DFT results

RbBePO4 (#216) / DFT-HSE06 / calculated least direct gap: 7.00 eV
LiFeCrNbO6 (#146) / r2SCAN+U / calculated least direct gap: 2.05 eV
Ba3Lu4O9 (#155) / DFT-HSE06 / calculated least direct gap: 4.70 eV [experiment: Ba3Lu4O9 (R3): band gap = 5.64 eV (powder, diffuse reflectance)]
Lu3InS6 (#43) / DFT-HSE06 / calculated least direct gap: 2.49 eV
BeAl2Te4 (#82) / DFT-HSE06 / calculated least direct gap: 2.46 eV
Cs2KCuO2 (#136) / DFT-HSE06 / calculated least direct gap: 2.58 eV
Se6Br4 (#12) / DFT-HSE06 / calculated least direct gap: 1.99 eV
RbSr3Sn3Cl13 (#146) / HSEsol / calculated least direct gap: 4.46 eV / calculated band gap with spin-orbit coupling: 4.33 eV / density: 3.27 g/cm³ / energy above competing phases: 44 meV/atom